## LiVF₅ in C2/c, no. 15
a test of r²SCAN+U's magnetic order (no splitting calculated) results
remark: not an altermagnet
mean AM spin splitting at the HSE06 level: 0.000 eV

## Cs₃SbH₂ in P-1, no. 2
r2SCAN results
bulk modulus K: 10 GPa

## Al5C3N in P63/mmc
r2SCAN results
density: 3.08 g/cm3
energy relative to competing phases: 47 meV/atom
cohesive energy: 5.55 eV atom⁻¹
expt.: Al5C3N (P63mc): density = 3.039 g/cm³ (X-ray density, X-ray diffraction)

## Co21In2B6 in Fm-3m
r²SCAN+DMFT at 600 K with a fixed double counting results
share of the density of states projected onto magnetic ions at the poorer gap edge in dynamical mean-field theory (0 if there is no gap or a wide band sets it): 0.00 %
mean long-time local moment on cobalt in dynamical mean-field theory: 0.35 μB

## NaCu(SO₄)F in C2/c, no. 15
r²SCAN+U results
formation energy per atom: -1.77 eV atom⁻¹

## Cd₂SnSe₄ in Imma, no. 74
r²SCAN+rVV10 results
rigidity modulus: 17 GPa
tensile modulus: 46 GPa

## WO3 in P4/nmm, compare: elements
LDA results
DFT-LDA atomic volume: 13.55 Å³/atom
LDA-calculated formation enthalpy ΔH_f at 0 K: -2.456 eV atom⁻¹
expt.: volume = 13.83 Å³/atom (diffraction); WO3 (P21/c): formation enthalpy = -2.17 eV/atom

## GdCoGa₅ in P4/mmm, no. 123
r2SCAN results
theoretical E_g: 0.00 eV

## Ta₃Ga₂N in P4₁32, no. 213
r2SCAN results
rigidity modulus: 113 GPa
tensile modulus: 291 GPa

## MnGaB in Cmmm, no. 65
r2SCAN results
largest site-resolved magnetic moment: 2.45 μB
μ_0M: 0.00 T
absolute DOS spin polarization at E_F: 0.00 %
ferromagnetic stabilization energy relative to the lowest competing magnetic order: -8 meV per magnetic atom

## AuSeO₃ in P-1, no. 2
vdW-DF3-opt2 results
density: 6.92 g/cm3
energy relative to competing phases: 31 meV/atom

## Ca₃Si₂O₇ (tricalcium disilicate) in P2₁/c, no. 14
r2SCAN results
net magnetic moment μ: 0.00 μB/atom

## Mn₂Co₃Si in P-3m1, no. 164
the RPA on formation and cohesion (on r²SCAN's orbitals) results
remark: from α-Mn and ferromagnetic hcp Co
ΔE_f^RPA: -0.236 eV atom⁻¹

## NiAlW2O8 in P2
r²SCAN+U results
formation energy per atom: -2.27 eV atom⁻¹

## Ca₃N₂ (calcium nitride) in P-3m1, no. 164
r2SCAN results
formation energy per atom: -0.87 eV atom⁻¹
expt.: Ca3N2 (Ia-3): formation enthalpy = -431 kJ/mol, or -0.8934 eV/atom (single crystal, 298 K)

## Cr₅GeB₂ in I4/mcm, no. 140
PBEsol results
formation energy per atom: -0.31 eV atom⁻¹

## Cs₂PBr₅ in I4mm, no. 107
HSE06 results
theoretical E_g: 3.19 eV

## thiospinel magnesium thiochromite
r²SCAN+rVV10 results
largest site-resolved magnetic moment: 2.79 μB
μ_0M: 0.54 T
ferromagnetic stabilization energy relative to the lowest competing magnetic order: 9 meV per magnetic atom

## Na2PtSe2 in Cmc21, (001) surface
r²SCAN+rVV10 results
E_surf: 0.32 J/m^2

## CaNi5 in P6/mmm
r2SCAN results
net magnetic moment μ: 0.43 μB/atom

## ScIrO₄ in P2₁/c, no. 14
r²SCAN+DMFT at 600 K, paramagnetic results
DMFT mass enhancement: 1.44
DMFT electronic specific heat coefficient per formula unit: 18.2 mJ/(mol K²)
equal-time local moment from DMFT: 1.565 μB
DMFT persistent local moment: 0.53 μB
DMFT gap in the paramagnetic phase: 0.0 eV

## TiGeSi in C2/c
r2SCAN results
formation energy per atom: -0.43 eV atom⁻¹

## MgCdZn₂Te₄ in I-42m, no. 121
HSE06, with r²SCAN's spin-orbit correction results
theoretical band-gap energy (E_g) in the PV cell: 1.91 eV

## Ag₃PSe₄ in Pmn2₁, no. 31
r2SCAN results
formation energy per atom: -0.16 eV atom⁻¹